First-principles data

## Rb7Br9 (P2/m)
r2SCAN+rVV10 results
magnetic moment per atom: 0.0 μB per atom

## RbWO3 (Pm-3m)
r²SCAN results
G-modulus: 143.3 GPa
Young's modulus E: 353 GPa

## manganese iron germanide (Mn₂FeGe) (P4/mmm), pair: Fe Mn
PET-OMATPES, in a cluster expansion on structures that the potential relaxed and DFT didn't results
disordering temperature from a cluster expansion fitted to a machine-learning potential: 197 K
onset temperature of the fully disordered phase (ML-potential cluster expansion): 204 K
cluster-expansion antisite content at 1000 K based on a machine-learning force field: 66.7 %
chemical ordering energy from a cluster expansion fitted to a machine-learning potential: 8 meV per atom

## barium iron copper antimonide (BaFeCu₅Sb₂) (P4/mmm)
r2SCAN+rVV10 results
theoretical density: 7.28 g/cc
energy relative to competing phases: 108 meV per atom
E_coh: 3.91 eV per atom
DOS(EF): 0.23 per eV per atom

## barium thulium oxide (Ba₃Tm₄O₉) (R3), gap: HSE06, wavelength: 589, thickness: 500
PBE with independent particles and HSE06's gap, where absorption reaches 1 per μm results
photon energy at which the absorption coefficient reaches 1 μm⁻¹: 5.30 eV

## Bi₂GeTeO₈ (P1̄)
HSE06 results
computed band gap: 4.1 eV

## KPrSiS₄ (P2₁)
r²SCAN results
ΔEf: -1.7 eV per atom

## potassium vanadium oxide (K₄V₂O₇) (C2/m)
r2SCAN+U results
volume per atom: 19 Å³/atom

## Y(ClO₄)Cl₂ (I4̄m2)
r2SCANh results
magnetic moment per atom: 0.0 μB per atom

## rubidium platinum arsenide (Rb₂PtAs₂) (Pnma)
r²SCAN results
theoretical density: 5.26 g/cc
energy relative to competing phases: -17 meV per atom
E_coh: 3.21 eV per atom

## cesium chromium selenide (CsCr₃Se₃) (P6₃/m)
GGA-PBE results
volume per atom: 24 Å³/atom

## BaSr3SiI4 (C2/m)
HSE06 under pressure (with r2SCAN's cells and pressures) results
HSE06 minimum direct gap deformation potential dE_g^dir/d ln V: 3.05 eV

## L21 Ni₂CuSb
r²SCAN results
magnetic moment per atom: 0.0 μB per atom

## CsCu2Cl3 (Cmcm)
GGA-PBE results
ΔEf: -1.0 eV per atom

## BaLaFe2O6 (P4/mmm)
r2SCAN+U results
B0: 173 GPa

## orthorhombic LuCrO₃
HSE06 results
maximum local magnetic moment: 2.41 Bohr magnetons
magnetic polarization J: 0.00 T
energy gain of the FM state over the most stable alternative spin configuration: -21 meV per magnetic atom
measured: ordered moment 2.5 μB (orthorhombic perovskite, for Cr, neutron diffraction)

## rubidium manganese aluminum oxide (RbMn₂AlO₆) (P2/m)
r2SCAN+rVV10 results
ΔEf: -2.4 eV per atom

## LiBF4 (P1)
PBE0 results
ΔEf: -3.1 eV per atom
measured: LiBF4 (orthorhombic): formation enthalpy -1876 kJ/mol (298.15 K)

## silver iron fluoride (AgFeF₅) (P1̄)
r²SCAN results
ΔEf: -2.0 eV per atom

## intermetallic TiMoBe₄ (P3̄m1)
r²SCAN results
magnetic moment per atom: 0.0 μB per atom

## cobalt nickel hydride (CoNi₃H) (Pm3̄m)
r²SCAN results
ΔEf: 0.1 eV per atom

## nickel sulfide (Ni₃S₂) (R32)
r²SCAN results
volume per atom: 13 Å³/atom
measured: volume 13.50 Å³/atom (diffraction)

## rubidium silver mercury fluoride (Rb₂AgHgF₆) (I4/m)
r²SCAN results
magnetic moment per atom: 0.1 μB per atom

## lithium molybdenum fluoride (LiMoF₄) (C222₁)
r2SCAN+U results
ΔEf: -2.9 eV per atom